Simulation summary

ordered Zr0.25Ti0.75 (Cmcm, #63) by PET-OMat-S (machine-learned potential) => volume 19 A^3/atom
SrCaI4 (P2/m) by HSE06+D3 => volume 45 A^3/atom
Ca4OS3 (Pmn2_1, #31) by DFT-PBEsol => calculated electronic band gap 2.8 eV
LiCuZn2 (P6_3/mmc, #194) by DFT (r2SCAN) => density of states within about 0.2 eV of the Fermi energy 0.384 states/eV per atom
ZrInGa2 (I-4m2, #119), on the lattice of ZrInAl2 by WC => density of states within about 0.2 eV of the Fermi energy 0.310 states/eV per atom, mean carrier speed at the Fermi energy 6.870 10⁵ m/s
PdZn7 (Fm-3m) by DFT (r2SCAN) => unit cell dimension a 7.634 Å, density ρ 8.422 g/cm³, ⟨dNN⟩ 2.699 Å
Fe7Al2 (P-3m1, #164), +3.6% biaxial strain in the (0001) plane by DFT-PBEsol (remark: without LO-TO splitting) => highest optical phonon frequency at Γ 358 1/cm
RbCaIrH6 (F-43m, #216) by MACE-MPA-0 (machine-learned potential) (remark: without LO-TO splitting) => highest optical phonon frequency at Γ 2024 1/cm
La2SeSO6Cl2 (Pm, #6) by r²SCAN+D3(BJ)-ATM => ε∞ (isotropic average) 2.839, directionally averaged long-wavelength refractive index 1.685
ZnCdSSe (Pmc2_1, #26) by DFT-PBEsol => maximum zone-centre vibrational frequency of the computational cell 308.9 1/cm
CdPbP2 (I-42d) by DFT-PBEsol (remark: without LO-TO splitting) => highest optical phonon frequency at Γ 306 1/cm
Ca3Ag2 (Immm, #71) by HISS => density of states within about 0.2 eV of the Fermi energy 0.555 states/eV per atom
FeIr2Rh (I-4m2, #119), at 6 GPa by DFT (LDA) => net spin moment 0.3 μB/atom
Ag2Al2Se3Te (C2) by DFT-PBEsol => formation enthalpy -0.5 eV/atom
magnesium telluride (MgTe) (R3m, #160), at 1 GPa by DFT (r2SCAN) => volume 33 A^3/atom [experimental value: MgTe (P63mc) at ambient pressure: volume 32.42 Å³/atom (diffraction)]
Lu6TeS12 (R-3, #148) by SOGGA => volume 22 A^3/atom